Computed values

GGA-PBE predicts that rhombohedral BTO (remark: without LO-TO splitting) has a highest zone-center phonon frequency of 541 cm-1. Experiment gives it a highest zone-centre phonon of 522 cm⁻¹ (single crystal, Raman scattering).

GFN1-xTB (tight binding) gives InGaPAs in #160 (-1% biaxial strain in the (0001) plane) (remark: without LO-TO splitting) a highest zone-center phonon frequency of 322 cm-1.